At the r2SCAN+U level, Sc2AlCrO6 (R3) shows an atomic volume of 10.2 Å³/atom.
At the PBE level, CaYON (P21/c) shows an atomic volume of 14.6 Å³/atom.
At the r2SCAN+D4 level, arsenolite (As4O6) (Fd-3m) shows an atomic volume of 16.6 Å³/atom. In experiments on As4O6 (Fd-3m), the volume is 16.98 Å³/atom (diffraction).
According to PBE, cubic UMo3C4 (Pm-3n, cubic) has an atomic volume of 12.6 Å³/atom.
At the r²SCAN level, Lu3Os4Ge2 (P-62m) shows an atomic volume of 17.8 Å³/atom.
According to r2SCAN+U, cubic Ba2LaUO6 (Fm-3m, cubic) has an atomic volume of 18.2 Å³/atom.
According to r²SCAN, monoclinic NaNi2TeO6 (C2, monoclinic) has an atomic volume of 12.9 Å³/atom.
According to PBE, hexagonal YTe (P6_3/mmc, hexagonal) has an atomic volume of 29.5 Å³/atom. Experimentally, YTe (Fm-3m) has a volume of 28.30 Å³/atom (diffraction).
According to r2SCAN+U, perovskite ScVO3 has an atomic volume of 10.3 Å³/atom.
At the r²SCAN level, Os13Be5Ga2 (P-6m2) (no spin) shows an atomic volume of 12.8 Å³/atom.
At the r²SCAN level, Lu5IrPb2 (Cmcm) shows an atomic volume of 25.3 Å³/atom.
At the r²SCAN level, orthorhombic ZnB2O4 (Pna2_1, orthorhombic) shows an atomic volume of 8.4 Å³/atom.
According to r2SCAN+rVV10, orthorhombic Ag3IBr2 (Pmmm, orthorhombic) has an atomic volume of 25.1 Å³/atom.
According to r2SCAN+U, hexagonal RbNiCl3 (P6_3/mmc, hexagonal) has an atomic volume of 25.1 Å³/atom. When RbNiCl3 (P63/mmc) is measured, the volume is 24.74 Å³/atom (diffraction).
At the PBE level, cubic Nb3Fe (Pm-3n, cubic) shows an atomic volume of 16.4 Å³/atom.
According to r2SCAN+U, trigonal Rb2MoF6 (P-3m1, trigonal) has an atomic volume of 16.6 Å³/atom.
At the r2SCAN+U level, rhombohedral MgFe3O6 (R3, rhombohedral) shows an atomic volume of 10.0 Å³/atom.
At the r2SCAN+rVV10 level, hexagonal Na2CuBe3P3 (P6_3mc, hexagonal) shows an atomic volume of 15.7 Å³/atom.
According to HSEsol, SrZn2N2 (P-3m1) has an atomic volume of 13.0 Å³/atom.
At the r²SCAN level, inverse perovskite Sr3SbN shows an atomic volume of 27.9 Å³/atom.
According to r2SCAN+U, orthorhombic NiTi2O5 (Cmc2_1, orthorhombic) has an atomic volume of 11.3 Å³/atom.
According to r²SCAN, Pt5AlP (P4/mmm) has an atomic volume of 14.9 Å³/atom.
At the r²SCAN level, cubic Y4Ir7Ge6 (Im-3m, cubic) shows an atomic volume of 17.2 Å³/atom.
According to r2SCAN+rVV10, avogadrite (KBF4) (Pnma, orthorhombic) has an atomic volume of 12.9 Å³/atom. When it is measured, the volume is 11.61 Å³/atom (diffraction).